We ran r²SCAN on perovskite HoGaO3 and found that its BTE-calculated LTC along the a axis at 300 K using r2SCAN is 6.68 W m⁻¹ K⁻¹, its κ_lat,b (300 K, BTE, r2SCAN) is 7.04 W m⁻¹ K⁻¹, its lattice thermal conductivity along the c axis at 300 K (BTE, r2SCAN) is 7.22 W m⁻¹ K⁻¹, its phonon mean-free-path at a normalised accumulated thermal conductivity of 0.5 at 300 K (Peierls–Boltzmann equation, r²SCAN) is 52.9 nm, its isotopically pure average lattice thermal conductivity at 300 K (r2SCAN, BTE) is 7.01 W m⁻¹ K⁻¹ and its four-phonon scattering rate of heat-carrying phonons normalized to their total rate at 300 K (Boltzmann equation, r2SCAN functional) is 7.1 %.
When Lu2ZrO5 (Cmcm, orthorhombic) is calculated with r²SCAN, the BTE-calculated LTC along the a axis at 300 K using r2SCAN is 12.77 W m⁻¹ K⁻¹, the κ_lat,b (300 K, BTE, r2SCAN) is 8.70 W m⁻¹ K⁻¹, the lattice thermal conductivity along the c axis at 300 K (BTE, r2SCAN) is 13.74 W m⁻¹ K⁻¹, the phonon mean-free-path at a normalised accumulated thermal conductivity of 0.5 at 300 K (Peierls–Boltzmann equation, r²SCAN) is 83.1 nm, the isotopically pure average lattice thermal conductivity at 300 K (r2SCAN, BTE) is 11.76 W m⁻¹ K⁻¹ and the four-phonon scattering rate of heat-carrying phonons normalized to their total rate at 300 K (Boltzmann equation, r2SCAN functional) is 5.8 %.
Experiment gives CdSe (hexagonal, P63mc) a thermal conductivity of 6.9 W/(m K) (single crystal, along c). Experiment gives CdSe (hexagonal, point group 6mm, P63mc) a thermal conductivity of 6.2 W/(m K) (single crystal, in the basal plane, 293 K). We ran r²SCAN on cubic cadmium selenide (F-43m, cubic) and found that its BTE-calculated LTC along the a axis at 300 K using r2SCAN is 8.27 W m⁻¹ K⁻¹, its κ_lat,b (300 K, BTE, r2SCAN) is 8.27 W m⁻¹ K⁻¹, its lattice thermal conductivity along the c axis at 300 K (BTE, r2SCAN) is 8.27 W m⁻¹ K⁻¹, its phonon mean-free-path at a normalised accumulated thermal conductivity of 0.5 at 300 K (Peierls–Boltzmann equation, r²SCAN) is 195.3 nm, its isotopically pure average lattice thermal conductivity at 300 K (r2SCAN, BTE) is 8.53 W m⁻¹ K⁻¹ and its four-phonon scattering rate of heat-carrying phonons normalized to their total rate at 300 K (Boltzmann equation, r2SCAN functional) is 37.0 %.
When LaGaSe2 (Pm, monoclinic) is calculated with r²SCAN, the BTE-calculated LTC along the a axis at 300 K using r2SCAN is 3.04 W m⁻¹ K⁻¹, the κ_lat,b (300 K, BTE, r2SCAN) is 3.05 W m⁻¹ K⁻¹, the lattice thermal conductivity along the c axis at 300 K (BTE, r2SCAN) is 3.56 W m⁻¹ K⁻¹, the phonon mean-free-path at a normalised accumulated thermal conductivity of 0.5 at 300 K (Peierls–Boltzmann equation, r²SCAN) is 25.2 nm, the isotopically pure average lattice thermal conductivity at 300 K (r2SCAN, BTE) is 3.21 W m⁻¹ K⁻¹ and the four-phonon scattering rate of heat-carrying phonons normalized to their total rate at 300 K (Boltzmann equation, r2SCAN functional) is 5.8 %.
We ran r²SCAN on CuMg2AlSe4 (I-42m, tetragonal) and found that its BTE-calculated LTC along the a axis at 300 K using r2SCAN is 5.45 W m⁻¹ K⁻¹, its κ_lat,b (300 K, BTE, r2SCAN) is 5.45 W m⁻¹ K⁻¹, its lattice thermal conductivity along the c axis at 300 K (BTE, r2SCAN) is 5.65 W m⁻¹ K⁻¹, its phonon mean-free-path at a normalised accumulated thermal conductivity of 0.5 at 300 K (Peierls–Boltzmann equation, r²SCAN) is 96.6 nm, its isotopically pure average lattice thermal conductivity at 300 K (r2SCAN, BTE) is 5.61 W m⁻¹ K⁻¹ and its four-phonon scattering rate of heat-carrying phonons normalized to their total rate at 300 K (Boltzmann equation, r2SCAN functional) is 16.6 %.
When BaSrCeZrO6 (P-1, triclinic) is calculated with r²SCAN, the BTE-calculated LTC along the a axis at 300 K using r2SCAN is 1.71 W m⁻¹ K⁻¹, the κ_lat,b (300 K, BTE, r2SCAN) is 1.63 W m⁻¹ K⁻¹, the lattice thermal conductivity along the c axis at 300 K (BTE, r2SCAN) is 1.49 W m⁻¹ K⁻¹, the phonon mean-free-path at a normalised accumulated thermal conductivity of 0.5 at 300 K (Peierls–Boltzmann equation, r²SCAN) is 10.5 nm, the isotopically pure average lattice thermal conductivity at 300 K (r2SCAN, BTE) is 1.61 W m⁻¹ K⁻¹ and the four-phonon scattering rate of heat-carrying phonons normalized to their total rate at 300 K (Boltzmann equation, r2SCAN functional) is 23.0 %.
We ran r²SCAN on NdBiO3 (R3c, rhombohedral) and found that its BTE-calculated LTC along the a axis at 300 K using r2SCAN is 3.32 W m⁻¹ K⁻¹, its κ_lat,b (300 K, BTE, r2SCAN) is 3.32 W m⁻¹ K⁻¹, its lattice thermal conductivity along the c axis at 300 K (BTE, r2SCAN) is 2.67 W m⁻¹ K⁻¹, its phonon mean-free-path at a normalised accumulated thermal conductivity of 0.5 at 300 K (Peierls–Boltzmann equation, r²SCAN) is 23.6 nm, its isotopically pure average lattice thermal conductivity at 300 K (r2SCAN, BTE) is 3.11 W m⁻¹ K⁻¹ and its 4ph share of heat-carrying phonon scattering at T = 300 K in r2SCAN is 9.5 %.
We ran r²SCAN+rVV10 on Cs2SnTe5 (I4/mcm, tetragonal) and found that its BTE-calculated LTC along the a axis at 300 K using r2SCAN is 0.45 W m⁻¹ K⁻¹, its κ_lat,b (300 K, BTE, r2SCAN) is 0.45 W m⁻¹ K⁻¹, its lattice thermal conductivity along the c axis at 300 K (BTE, r2SCAN) is 0.86 W m⁻¹ K⁻¹, its phonon mean-free-path at a normalised accumulated thermal conductivity of 0.5 at 300 K (Peierls–Boltzmann equation, r²SCAN) is 9.6 nm, its isotopically pure average lattice thermal conductivity at 300 K (r2SCAN, BTE) is 0.59 W m⁻¹ K⁻¹ and its four-phonon scattering rate of heat-carrying phonons normalized to their total rate at 300 K (Boltzmann equation, r2SCAN functional) is 12.6 %.
When ordered Sc2Se0.5S2.5 (C2/m, monoclinic) is calculated with r²SCAN+rVV10, the BTE-calculated LTC along the a axis at 300 K using r2SCAN is 4.96 W m⁻¹ K⁻¹, the κ_lat,b (300 K, BTE, r2SCAN) is 8.92 W m⁻¹ K⁻¹, the lattice thermal conductivity along the c axis at 300 K (BTE, r2SCAN) is 3.27 W m⁻¹ K⁻¹, the phonon mean-free-path at a normalised accumulated thermal conductivity of 0.5 at 300 K (Peierls–Boltzmann equation, r²SCAN) is 27.6 nm, the isotopically pure average lattice thermal conductivity at 300 K (r2SCAN, BTE) is 5.66 W m⁻¹ K⁻¹ and the four-phonon scattering rate of heat-carrying phonons normalized to their total rate at 300 K (Boltzmann equation, r2SCAN functional) is 6.1 %.
We ran r²SCAN+rVV10 on Ba2TeBr2 (P-3m1, trigonal) and found that its BTE-calculated LTC along the a axis at 300 K using r2SCAN is 1.62 W m⁻¹ K⁻¹, its κ_lat,b (300 K, BTE, r2SCAN) is 1.62 W m⁻¹ K⁻¹, its lattice thermal conductivity along the c axis at 300 K (BTE, r2SCAN) is 1.85 W m⁻¹ K⁻¹, its phonon mean-free-path at a normalised accumulated thermal conductivity of 0.5 at 300 K (Peierls–Boltzmann equation, r²SCAN) is 15.0 nm, its isotopically pure average lattice thermal conductivity at 300 K (r2SCAN, BTE) is 1.70 W m⁻¹ K⁻¹ and its four-phonon scattering rate of heat-carrying phonons normalized to their total rate at 300 K (Boltzmann equation, r2SCAN functional) is 10.6 %.
We ran r²SCAN on Ag2ScAlO4 (P-3m1) and found that its BTE-calculated LTC along the a axis at 300 K using r2SCAN is 18.24 W m⁻¹ K⁻¹, its κ_lat,b (300 K, BTE, r2SCAN) is 18.24 W m⁻¹ K⁻¹, its lattice thermal conductivity along the c axis at 300 K (BTE, r2SCAN) is 22.47 W m⁻¹ K⁻¹, its phonon mean-free-path at a normalised accumulated thermal conductivity of 0.5 at 300 K (Peierls–Boltzmann equation, r²SCAN) is 32.4 nm, its isotopically pure average lattice thermal conductivity at 300 K (r2SCAN, BTE) is 19.80 W m⁻¹ K⁻¹ and its four-phonon scattering rate of heat-carrying phonons normalized to their total rate at 300 K (Boltzmann equation, r2SCAN functional) is 13.7 %.
When α-scandium oxyhydroxide (Pnma, orthorhombic) is calculated with r²SCAN, the BTE-calculated LTC along the a axis at 300 K using r2SCAN is 11.60 W m⁻¹ K⁻¹, the κ_lat,b (300 K, BTE, r2SCAN) is 26.32 W m⁻¹ K⁻¹, the lattice thermal conductivity along the c axis at 300 K (BTE, r2SCAN) is 10.91 W m⁻¹ K⁻¹, the phonon mean-free-path at a normalised accumulated thermal conductivity of 0.5 at 300 K (Peierls–Boltzmann equation, r²SCAN) is 37.1 nm, the isotopically pure average lattice thermal conductivity at 300 K (r2SCAN, BTE) is 16.30 W m⁻¹ K⁻¹ and the four-phonon scattering rate of heat-carrying phonons normalized to their total rate at 300 K (Boltzmann equation, r2SCAN functional) is 5.0 %.
We ran r²SCAN on CaP (P-62m) and found that its BTE-calculated LTC along the a axis at 300 K using r2SCAN is 8.36 W m⁻¹ K⁻¹, its κ_lat,b (300 K, BTE, r2SCAN) is 8.36 W m⁻¹ K⁻¹, its lattice thermal conductivity along the c axis at 300 K (BTE, r2SCAN) is 8.98 W m⁻¹ K⁻¹, its phonon mean-free-path at a normalised accumulated thermal conductivity of 0.5 at 300 K (Peierls–Boltzmann equation, r²SCAN) is 27.3 nm, its isotopically pure average lattice thermal conductivity at 300 K (r2SCAN, BTE) is 8.73 W m⁻¹ K⁻¹ and its four-phonon scattering rate of heat-carrying phonons normalized to their total rate at 300 K (Boltzmann equation, r2SCAN functional) is 7.0 %.
When ordered MgTe0.25Se0.75 (R3m, rhombohedral) is calculated with r²SCAN+rVV10, the BTE-calculated LTC along the a axis at 300 K using r2SCAN is 13.59 W m⁻¹ K⁻¹, the κ_lat,b (300 K, BTE, r2SCAN) is 13.59 W m⁻¹ K⁻¹, the lattice thermal conductivity along the c axis at 300 K (BTE, r2SCAN) is 8.36 W m⁻¹ K⁻¹, the phonon mean-free-path at a normalised accumulated thermal conductivity of 0.5 at 300 K (Peierls–Boltzmann equation, r²SCAN) is 66.1 nm, the isotopically pure average lattice thermal conductivity at 300 K (r2SCAN, BTE) is 12.69 W m⁻¹ K⁻¹ and the four-phonon scattering rate of heat-carrying phonons normalized to their total rate at 300 K (Boltzmann equation, r2SCAN functional) is 16.0 %.
Measurements on ZnIn2Te4 (I-4) find a thermal conductivity of 2.1 W/(m K) (300 K). We ran r²SCAN+rVV10 on defect chalcopyrite zinc indium telluride and found that its BTE-calculated LTC along the a axis at 300 K using r2SCAN is 3.60 W m⁻¹ K⁻¹, its κ_lat,b (300 K, BTE, r2SCAN) is 3.60 W m⁻¹ K⁻¹, its lattice thermal conductivity along the c axis at 300 K (BTE, r2SCAN) is 3.38 W m⁻¹ K⁻¹, its phonon mean-free-path at a normalised accumulated thermal conductivity of 0.5 at 300 K (Peierls–Boltzmann equation, r²SCAN) is 66.3 nm, its isotopically pure average lattice thermal conductivity at 300 K (r2SCAN, BTE) is 3.57 W m⁻¹ K⁻¹ and its four-phonon scattering rate of heat-carrying phonons normalized to their total rate at 300 K (Boltzmann equation, r2SCAN functional) is 10.0 %.
We ran r²SCAN+rVV10 on PbSb2Te4 (R-3m, rhombohedral) and found that its BTE-calculated LTC along the a axis at 300 K using r2SCAN is 1.32 W m⁻¹ K⁻¹, its κ_lat,b (300 K, BTE, r2SCAN) is 1.32 W m⁻¹ K⁻¹, its lattice thermal conductivity along the c axis at 300 K (BTE, r2SCAN) is 0.56 W m⁻¹ K⁻¹, its phonon mean-free-path at a normalised accumulated thermal conductivity of 0.5 at 300 K (Peierls–Boltzmann equation, r²SCAN) is 8.8 nm, its isotopically pure average lattice thermal conductivity at 300 K (r2SCAN, BTE) is 1.07 W m⁻¹ K⁻¹ and its four-phonon scattering rate of heat-carrying phonons normalized to their total rate at 300 K (Boltzmann equation, r2SCAN functional) is 10.7 %.
We ran r²SCAN on Mn2AlCr3Se8 (R-3m, rhombohedral) (remark: without scattering by spins) and found that its BTE-calculated LTC along the a axis at 300 K using r2SCAN is 9.83 W m⁻¹ K⁻¹, its κ_lat,b (300 K, BTE, r2SCAN) is 9.83 W m⁻¹ K⁻¹, its lattice thermal conductivity along the c axis at 300 K (BTE, r2SCAN) is 9.30 W m⁻¹ K⁻¹, its isotopically pure average lattice thermal conductivity at 300 K (r2SCAN, BTE) is 9.90 W m⁻¹ K⁻¹ and its phonon thermal conductivity κph in the direction where it is highest, from the Boltzmann equation with r2SCAN at 300 K is 9.83 W m⁻¹ K⁻¹.
When ordered CdGe0.5Si0.5P2 (I-4, tetragonal) is calculated with r²SCAN, the BTE-calculated LTC along the a axis at 300 K using r2SCAN is 13.32 W m⁻¹ K⁻¹, the κ_lat,b (300 K, BTE, r2SCAN) is 13.32 W m⁻¹ K⁻¹, the lattice thermal conductivity along the c axis at 300 K (BTE, r2SCAN) is 12.36 W m⁻¹ K⁻¹, the phonon mean-free-path at a normalised accumulated thermal conductivity of 0.5 at 300 K (Peierls–Boltzmann equation, r²SCAN) is 501.6 nm, the isotopically pure average lattice thermal conductivity at 300 K (r2SCAN, BTE) is 13.31 W m⁻¹ K⁻¹ and the four-phonon scattering rate of heat-carrying phonons normalized to their total rate at 300 K (Boltzmann equation, r2SCAN functional) is 10.0 %.
We ran r²SCAN+rVV10 on spinel mercury indium sulfide and found that its BTE-calculated LTC along the a axis at 300 K using r2SCAN is 1.70 W m⁻¹ K⁻¹, its κ_lat,b (300 K, BTE, r2SCAN) is 1.70 W m⁻¹ K⁻¹, its lattice thermal conductivity along the c axis at 300 K (BTE, r2SCAN) is 1.70 W m⁻¹ K⁻¹, its phonon mean-free-path at a normalised accumulated thermal conductivity of 0.5 at 300 K (Peierls–Boltzmann equation, r²SCAN) is 10.5 nm, its isotopically pure average lattice thermal conductivity at 300 K (r2SCAN, BTE) is 1.70 W m⁻¹ K⁻¹ and its four-phonon scattering rate of heat-carrying phonons normalized to their total rate at 300 K (Boltzmann equation, r2SCAN functional) is 14.6 %.
Experimentally, Cu2ZnGeTe4 (I-4) has a thermal conductivity of 3.8 W/(m K) (295 K, less the electrons' part, lattice part). We ran r²SCAN+rVV10 on kesterite Cu2ZnGeTe4 (remark: without scattering by electrons) and found that its BTE-calculated LTC along the a axis at 300 K using r2SCAN is 10.65 W m⁻¹ K⁻¹, its κ_lat,b (300 K, BTE, r2SCAN) is 10.65 W m⁻¹ K⁻¹, its lattice thermal conductivity along the c axis at 300 K (BTE, r2SCAN) is 9.98 W m⁻¹ K⁻¹, its isotopically pure average lattice thermal conductivity at 300 K (r2SCAN, BTE) is 10.68 W m⁻¹ K⁻¹ and its phonon thermal conductivity κph in the direction where it is highest, from the Boltzmann equation with r2SCAN at 300 K is 10.65 W m⁻¹ K⁻¹.
When Mg2Te3O8 (C2/c, monoclinic) is calculated with r²SCAN, the BTE-calculated LTC along the a axis at 300 K using r2SCAN is 3.38 W m⁻¹ K⁻¹, the κ_lat,b (300 K, BTE, r2SCAN) is 2.79 W m⁻¹ K⁻¹, the lattice thermal conductivity along the c axis at 300 K (BTE, r2SCAN) is 3.65 W m⁻¹ K⁻¹, the phonon mean-free-path at a normalised accumulated thermal conductivity of 0.5 at 300 K (Peierls–Boltzmann equation, r²SCAN) is 30.2 nm, the isotopically pure average lattice thermal conductivity at 300 K (r2SCAN, BTE) is 3.25 W m⁻¹ K⁻¹ and the four-phonon scattering rate of heat-carrying phonons normalized to their total rate at 300 K (Boltzmann equation, r2SCAN functional) is 6.8 %.
Experimentally, AgInTe2 (I-42d) has a thermal conductivity of 1.55 W/(m K) (chalcopyrite) and a thermal conductivity of 2.05 W/(m K) (polycrystal, 295 K, laser flash). We ran r²SCAN on AgInTe2 (I-42d) and found that its BTE-calculated LTC along the a axis at 300 K using r2SCAN is 1.80 W m⁻¹ K⁻¹, its κ_lat,b (300 K, BTE, r2SCAN) is 1.80 W m⁻¹ K⁻¹, its lattice thermal conductivity along the c axis at 300 K (BTE, r2SCAN) is 2.00 W m⁻¹ K⁻¹, its phonon mean-free-path at a normalised accumulated thermal conductivity of 0.5 at 300 K (Peierls–Boltzmann equation, r²SCAN) is 134.8 nm, its isotopically pure average lattice thermal conductivity at 300 K (r2SCAN, BTE) is 1.87 W m⁻¹ K⁻¹ and its four-phonon scattering rate of heat-carrying phonons normalized to their total rate at 300 K (Boltzmann equation, r2SCAN functional) is 30.5 %.
When Y4AuTe3 (Cmmm, orthorhombic) is calculated with r²SCAN+rVV10 (remark: without scattering by electrons; metallic, and in good metals electrons carry most of the heat; the lattice part leaves out scattering by electrons, so may be too high), the BTE-calculated LTC along the a axis at 300 K using r2SCAN is 9.94 W m⁻¹ K⁻¹, the κ_lat,b (300 K, BTE, r2SCAN) is 7.40 W m⁻¹ K⁻¹, the lattice thermal conductivity along the c axis at 300 K (BTE, r2SCAN) is 9.47 W m⁻¹ K⁻¹, the isotopically pure average lattice thermal conductivity at 300 K (r2SCAN, BTE) is 9.09 W m⁻¹ K⁻¹ and the phonon thermal conductivity κph in the direction where it is highest, from the Boltzmann equation with r2SCAN at 300 K is 9.94 W m⁻¹ K⁻¹.
When LiSi2N3 (Cmc21, orthorhombic) is calculated with r²SCAN, the BTE-calculated LTC along the a axis at 300 K using r2SCAN is 50.70 W m⁻¹ K⁻¹, the κ_lat,b (300 K, BTE, r2SCAN) is 70.38 W m⁻¹ K⁻¹, the lattice thermal conductivity along the c axis at 300 K (BTE, r2SCAN) is 67.13 W m⁻¹ K⁻¹, the phonon mean-free-path at a normalised accumulated thermal conductivity of 0.5 at 300 K (Peierls–Boltzmann equation, r²SCAN) is 139.0 nm, the isotopically pure average lattice thermal conductivity at 300 K (r2SCAN, BTE) is 65.92 W m⁻¹ K⁻¹ and the four-phonon scattering rate of heat-carrying phonons normalized to their total rate at 300 K (Boltzmann equation, r2SCAN functional) is 6.6 %.